Crystal	Space group	System	Functional	Remark	Result	measured
Nb8Co4SnSb3	Cm	(100)-plane biaxial strain: -3.6%	DFT (LDA)	-	N(E) within ~0.4 eV of EF 0.899 states/eV per atom	-
HfZr3Mo2Si4	Imma	-	hybrid DFT (HSE06)	-	N(E) within ~0.4 eV of EF 0.275 states/eV per atom	-
Si2CGe	Cm	+1.5% biaxial (001) strain at constant perpendicular cell length	DFT-PBEsol	-	N(E) within ~0.4 eV of EF 0.140 states/eV per atom; strain energy per atom 5.373 meV per atom; mean in-plane stress σ∥ (positive = tensile) 3.825 GPa	-
Cu4Cd3SnBi4	P-43m	-	PBEsol+D3(BJ)	-	N(E) within ~0.4 eV of EF 0.358 states/eV per atom	-
Ta2MnPt9	P4/mmm	-	WC	-	N(E) within ~0.4 eV of EF 0.410 states/eV per atom; spin polarisation of the electronic states near the Fermi level -2.89 %; largest local magnetic moment (spin contribution) 4.169 μB	-
VCo2Al	P4/mmm	-	DFT-PBEsol	-	N(E) within ~0.4 eV of EF 0.864 states/eV per atom; spin polarisation of the electronic states near the Fermi level 46.72 %; largest local magnetic moment (spin contribution) 0.795 μB	VCo2Al (Fm-3m): ordered moment 0.92 μB (for Co)
La5As3	P6_3/mcm	-	SCAN	-	N(E) within ~0.4 eV of EF 0.905 states/eV per atom	-
Ir8Li3ZnGe4	I4/mmm	-	DFT (LDA)	-	N(E) within ~0.4 eV of EF 0.245 states/eV per atom	-
Ti3NbSi2	Cmcm	-	OFR2	-	N(E) within ~0.4 eV of EF 0.596 states/eV per atom	-
CuInSbSe4	Imma	-	hybrid DFT (HSE06)	-	N(E) within ~0.4 eV of EF 0.242 states/eV per atom	-
Pt4NiGa	Cmmm	spins antiparallel between neighbouring (110) planes	DFT (r2SCAN)	-	N(E) within ~0.4 eV of EF 0.675 states/eV per atom; largest local magnetic moment (spin contribution) 0.785 μB	-
TaWSSe3	P-3m1	at p = 6 GPa	r²SCAN+D3(BJ)	-	N(E) within ~0.4 eV of EF 0.320 states/eV per atom	-
tin ditelluride (SnTe2)	Pa-3	(111)-plane biaxial strain: -3%	r²SCAN+SOC	doubtful	N(E) within ~0.4 eV of EF 0.436 states/eV per atom	-
MnGeSe4	P2/m	spins antiparallel between neighbouring (001) planes	DFT (LDA)	-	N(E) within ~0.4 eV of EF 0.451 states/eV per atom; largest local magnetic moment (spin contribution) 2.605 μB	-
ZrTa3Pt2Ge4	P-1	-	hybrid DFT (HSE06)	-	N(E) within ~0.4 eV of EF 0.278 states/eV per atom	-
TaVNi4	Pmmn	-	hybrid DFT (HSE06)	-	N(E) within ~0.4 eV of EF 0.344 states/eV per atom	-